Compound	Space group	System	Theory	Mean atomic volume [A^3/atom]	measured
triiron silicide (Fe3Si)	Fm-3m	-2.4% [001] uniaxial strain	DFT-HSE06	12.2	unstrained Fe3Si (Fm-3m): volume = 11.34 Å³/atom (diffraction)
ordered AlAs0.4P0.6	R3m	-	PET-OMat-S (machine-learned potential)	21.9	-
Fr2TlInBr6	Fm-3m	-	PBEsol+D3(BJ)-ATM+SOC	36.2	-
Ta8Al	I4/mmm	+0.5% biaxial strain in the (001) plane	PET-OMAD-S (machine-learned potential)	17.5	-